Compound  Symmetry  Case  Method  Volume [Å³/atom]  experiment
Cs2ScAgCl6  P4/mmm  P4/mmm order with 33% unlike pairs  CHGNet 0.3.0+D3(BJ) (machine-learned potential)  29.3  -
Nb₃Ti₂N₅  C2/m, no. 12  +1% uniaxial deformation along [100]  r2SCAN  10.3  -
Ta₂Mn₂O₇  Fd-3m, no. 227  moments aligned ferromagnetically  PBE  12.6  -
Mn₂Pb₂Si₂O₉  C222₁, no. 20  -  PBE+U  14.5  -
Mo  -  -  rev-vdW-DF2  15.6  volume 15.58 Å³/atom (diffraction)
InNi₂Sb  Pmn2₁, no. 31  -3% uniaxial deformation along [001]  LDA  15.5  -
PbF₄  I4/mmm, no. 139  -  PBE+D3(BJ)  15.6  volume 14.48 Å³/atom (diffraction)
TiGeSi  P2, no. 3  -  PBE  15.1  -
NbTaO₅  P2₁/m, no. 11  -  PET-MAD-S 1.6 (machine-learned potential)  13.9  -
BiSbO4  Cmmm  +1.6% uniaxial strain along [010]  PBE  14.9  unstrained BiSbO4 (C2/c): volume 12.86 Å³/atom (293 K, diffraction)
Co₂RhPt  R-3m, no. 166  -  PBEsol  12.7  -
B2 ZnMn  -  (001)-plane biaxial strain: +0.8%  MACE-MPA-0 (machine-learned potential)  13.7  unstrained ZnMn (Pm-3m): volume 14.47 Å³/atom (diffraction)
In₂AsSb  P3m1, no. 156  under 3 GPa  PET-OMAD-S (machine-learned potential)  29.6  -
WMnF₆  R-3, no. 148  -  PET-OMat-S (machine-learned potential)  16.7  -
Sn2SeTe3  P3m1  -  optB88-vdW  33.0  -
SnZn₂PCl₃  P4/mmm, no. 123  -  PET-MAD-S 1.6 (machine-learned potential)  21.9  -
TaBiPb₂O₆  P4/mmm, no. 123  -  PBEsol  15.0  -
tetragonal perovskite TiBaO₃  -  (100)-plane biaxial strain: -3%  LAK  13.0  unstrained TiBaO3 (P4mm): volume 12.86 Å³/atom (diffraction)
GeSiO₄  Cmmm, no. 65  (001)-plane biaxial strain: +1.6%  SevenNet-l3i5 (machine-learned potential)  9.0  -
Li4CoCuIn2  R3m  -  MACE-MPA-0 (machine-learned potential)  15.6  -
In3GaSe4  I-42m  -  r2SCAN  27.2  -
Nb₂TaP₃  P-3m1, no. 164  -  PBEsol  15.8  -
W₃Hf₂N₅  R-3m, no. 166  -  MACE-MPA-0 (machine-learned potential)  10.9  -
CrWTaC  P-3m1, no. 164  -1.2% uniaxial deformation along [0001]  PET-MAD-S 1.6 (machine-learned potential)  13.0  -